Calculated properties

GeSi4Sn3 (#160), +0.8% biaxial strain in the (0001) plane | r2SCAN meta-GGA | density of states within about 0.2 eV of the Fermi level 0.139 states/eV per atom
Pt3Zn3Sn2 intermetallic (#6) | BLYP (remark: doubtful: it relaxed to a cell whose proportions differ from the given one's by over 8%) | density of states within about 0.2 eV of the Fermi level 0.331 states/eV per atom
WVC2 (Pmm2), +1.2% shear strain between [001] and [100] | r2SCAN meta-GGA | density of states within about 0.2 eV of the Fermi level 0.732 states/eV per atom | mean Fermi velocity 2.909 10⁵ m/s | energy relative to the unstrained cell 0.761 meV/atom | shear stress 2.062 GPa
WMo4 intermetallic (#69), -1% biaxial strain in the (001) plane | DFT (PBE) | density of states within about 0.2 eV of the Fermi level 0.603 states/eV per atom | energy relative to the unstrained cell 4.909 meV/atom | mean in-plane stress, positive in tension -4.767 GPa
1T-TaS2 (P-3m1), -0.5% uniaxial strain along [1-100] | DFT-LDA | density of states within about 0.2 eV of the Fermi level 0.467 states/eV per atom | mean Fermi velocity 5.594 10⁵ m/s | energy relative to the unstrained cell 0.213 meV/atom | uniaxial stress, positive in tension -0.949 GPa
VO2 (vanadium oxide) (#136), on the lattice of NbO2 | DFT-LDA | density of states within about 0.2 eV of the Fermi level 0.725 states/eV per atom | spin polarisation near the Fermi level 89.65 % | largest spin moment on one atom 0.837 μB
SnCdSTe (Pmn21) | DFT-LDA | density of states within about 0.2 eV of the Fermi level 0.077 states/eV per atom
MgCu2 (P6/mmm), on the lattice of LaCu2 | DFT (PBEsol) | density of states within about 0.2 eV of the Fermi level 0.367 states/eV per atom | mean Fermi velocity 9.538 10⁵ m/s
Ba2NbZrO6 (barium niobium zirconium oxide) (#123), on the lattice of Pb2NbZrO6 | DFT (PBE) | density of states within about 0.2 eV of the Fermi level 0.223 states/eV per atom
IrPdNiSi6 (iridium palladium nickel silicide) (#44) | optB88-vdW | density of states within about 0.2 eV of the Fermi level 0.217 states/eV per atom
PdNiSi (palladium nickel silicide) (#216) | DFT-LDA | density of states within about 0.2 eV of the Fermi level 0.561 states/eV per atom | mean Fermi velocity 7.154 10⁵ m/s
CoPd2Ni3 intermetallic (#38), -3.6% biaxial strain in the (001) plane, other dimensions held | DFT (PBE) | density of states within about 0.2 eV of the Fermi level 1.284 states/eV per atom | spin polarisation near the Fermi level -74.55 % | largest spin moment on one atom 1.836 μB | energy relative to the unstrained cell 45.03 meV/atom | mean in-plane stress, positive in tension -17.61 GPa
BaFeO3 (barium iron oxide) (#221), on the lattice of SrFeO3 | r2SCAN meta-GGA | density of states within about 0.2 eV of the Fermi level 0.175 states/eV per atom | spin polarisation near the Fermi level 10.45 % | largest spin moment on one atom 3.271 μB
RhCoPt2 intermetallic (#12), +2% uniaxial strain along [001] | r2SCAN meta-GGA | density of states within about 0.2 eV of the Fermi level 0.922 states/eV per atom | mean Fermi velocity 3.881 10⁵ m/s | spin polarisation near the Fermi level -35.82 % | largest spin moment on one atom 2.229 μB
WTiO4 (tungsten titanium oxide) (#65), +3.6% uniaxial strain along [100], other dimensions held | DFT-LDA | density of states within about 0.2 eV of the Fermi level 0.598 states/eV per atom | energy relative to the unstrained cell 25.72 meV/atom | uniaxial stress, positive in tension 20.92 GPa
MgZrSb2 (magnesium zirconium antimonide) (#166) | DFT (PBE) | density of states within about 0.2 eV of the Fermi level 0.361 states/eV per atom | mean Fermi velocity 5.292 10⁵ m/s
HfTiSi4 (hafnium titanium silicide) (#38) | DFT-LDA | density of states within about 0.2 eV of the Fermi level 0.231 states/eV per atom
MoP2 (C2/m), +1.12% shear strain between [010] and [001] | DFT (PBE) | density of states within about 0.2 eV of the Fermi level 0.247 states/eV per atom | energy relative to the unstrained cell 0.499 meV/atom | shear stress 0.961 GPa
NbW2Mo2 intermetallic (#8), +1.2% biaxial strain in the (001) plane | DFT (PBE) | density of states within about 0.2 eV of the Fermi level 0.473 states/eV per atom | energy relative to the unstrained cell 5.542 meV/atom | mean in-plane stress, positive in tension 4.809 GPa
bcc Fe (Im-3m) | r2SCAN meta-GGA | density of states within about 0.2 eV of the Fermi level 0.749 states/eV per atom | mean Fermi velocity 4.413 10⁵ m/s | spin polarisation near the Fermi level -67.59 % | shear modulus (Hill average) 65.03 GPa | Young's modulus (Hill average) 174.0 GPa | elastic constant C11 226.0 GPa [expt.: shear modulus 81 GPa (298 K), Young's modulus 200 GPa (bcc, average), C11 243.1 GPa (measured constants extrapolated to 0 K)]
ZrTiNbN3 (zirconium titanium niobium nitride) (#44), -1.6% biaxial strain in the (001) plane | DFT (PBEsol) | density of states within about 0.2 eV of the Fermi level 0.378 states/eV per atom | energy relative to the unstrained cell 9.808 meV/atom | mean in-plane stress, positive in tension -9.400 GPa
WVO4 (tungsten vanadium oxide) (#65) | DFT (PBE) | density of states within about 0.2 eV of the Fermi level 0.442 states/eV per atom | spin polarisation near the Fermi level 59.06 % | largest spin moment on one atom 1.674 μB
As4B3In2N (#160) | DFT (PBEsol) | density of states within about 0.2 eV of the Fermi level 0.200 states/eV per atom
Ni2MnGa intermetallic (#225) | DFT (PBE) | density of states within about 0.2 eV of the Fermi level 0.691 states/eV per atom | mean Fermi velocity 4.190 10⁵ m/s | spin polarisation near the Fermi level -32.46 % | largest spin moment on one atom 3.297 μB [expt.: ordered moment 2.74 μB (L2_1, for Mn, extrapolated to 0 K, polarised neutron scattering)]
CaSn (Cmcm), on the lattice of CaAg | r2SCAN meta-GGA | density of states within about 0.2 eV of the Fermi level 0.558 states/eV per atom
Ti2WGe6 (titanium tungsten germanide) (#21), -1.5% biaxial strain in the (001) plane | r²SCAN+rVV10 | density of states within about 0.2 eV of the Fermi level 0.295 states/eV per atom
PdCoSi (palladium cobalt silicide) (#189) | DFT (PBEsol) | density of states within about 0.2 eV of the Fermi level 0.858 states/eV per atom | spin polarisation near the Fermi level -34.79 % | largest spin moment on one atom 0.423 μB
AgIn2Sn2 intermetallic (#139) | PBE+D3(BJ) | density of states within about 0.2 eV of the Fermi level 0.411 states/eV per atom
TaZn3 intermetallic (#221) | DFT (PBEsol) | density of states within about 0.2 eV of the Fermi level 0.314 states/eV per atom | mean Fermi velocity 5.945 10⁵ m/s
Mo3Cr3Ga2 intermetallic (#155), on the lattice of Mo3Cr3Si2 | DFT (PBE) | density of states within about 0.2 eV of the Fermi level 0.595 states/eV per atom
F2NbS (#123), -4.5% biaxial strain in the (001) plane, other dimensions held | revPBE | density of states within about 0.2 eV of the Fermi level 0.410 states/eV per atom | mean Fermi velocity 5.478 10⁵ m/s | energy relative to the unstrained cell 75.73 meV/atom | mean in-plane stress, positive in tension -15.40 GPa
BaSrIrO4 (barium strontium iridium oxide) (#107) | DFT-LDA | density of states within about 0.2 eV of the Fermi level 0.572 states/eV per atom